First-principles data

| Crystal | Space group | Case | measured | Method | Remark | Result |
|---|---|---|---|---|---|---|
| CdZnSi | Fmmm | - | - | AM05 | - | theoretical band gap 0.00 eV |
| PbSiCSn | Pmm2 | at the lattice parameters of GeSiCSn | - | rev-vdW-DF2 | doubtful | average Fermi velocity 9.077 10⁵ m/s |
| VFe2K5O6 | I-42d | - | - | DFT-r2SCAN | - | theoretical gap between occupied and unoccupied bands at the sampled k-points (may overestimate the band gap, reported as 0 below 0.1 eV) 0.91 eV |
| tantalum(IV) selenide (TaSe2) | - | isolated sheet | - | DFT-PBE | - | formation enthalpy -0.78 eV/atom |
| Al6TaTi | C2/m | - | - | PET-OMat-S (machine-learned potential) | - | bulk modulus 118 GPa |
| Ga2SeTe2 | - | isolated sheet | - | PET-MAD-S 1.6 (machine-learned potential) | - | lowest Γ-point phonon frequency excluding acoustic modes (imaginary reported as negative) -54.99 1/cm |
| cubic strontium cobaltate | - | (001)-plane biaxial strain: -1.6% | - | PET-OMat-S (machine-learned potential) | - | E_strained − E_unstrained 2.561 meV atom⁻¹; mean in-plane normal stress in the tension-positive convention -2.407 GPa |
| SrPbSn2O6 | Amm2 | - | - | PBE+D3(BJ) | - | directional harmonic mean hole mass ⟨1/m_h*⟩⁻¹ 1.100 m_e |
| NiPtCo | Imm2 | (001)-plane biaxial strain: +1% | - | DFT-PBEsol | - | magnetic moment per atom 0.95 μB/atom |
| titanium disilicide (TiSi2) | Fm-3m | - | TiSi2 (Fddd): volume 14.14 Å³/atom (diffraction) | DFT-r2SCAN | - | mean atomic volume 17.4 Å3/atom |
| GaB3N2P2 | Pmm2 | at 2 GPa | - | DFT-HSE06 | - | theoretical band gap 1.07 eV |
| Ge7C | P3m1 | - | - | PET-OMat-S (machine-learned potential) | - | lowest Γ-point phonon frequency excluding acoustic modes (imaginary reported as negative) 50.20 1/cm |
| wurtzite GaSb | P63mc | - | GaSb (sphalerite, F-43m): density 5.619 g/cm³ | DFT-PBE | - | ρ 5.299 g/cm3; mean NN distance 2.688 Å; unit-cell parameter a 4.381 Å; lattice parameter c 7.220 Å; average nearest-neighbor distance at the 4-coordinate Ga site 2.691 Å |
| ordered Ga1.5Al0.5O3 | Cm | - | Ga1.5Al0.5O3 (alloy, monoclinic beta, C2/m): band gap 5.15 eV (film, XPS energy loss onset) | PW91 | - | theoretical min. direct gap 2.905 eV |
| Cd5In3 | P3m1 | - | - | PET-OMat-S (machine-learned potential) | doubtful: it relaxed to a cell whose proportions differ from the given one's by over 8% | mean atomic volume 25.1 Å3/atom |
| ordered Sn0.5Ge0.5SSe | Pm | uniaxial [001] strain of +0.8% | - | PET-OMAD-S+D3(BJ) (machine-learned potential) | - | E_strained − E_unstrained 0.449 meV atom⁻¹; applied uniaxial stress (σ > 0 for tension) 0.835 GPa |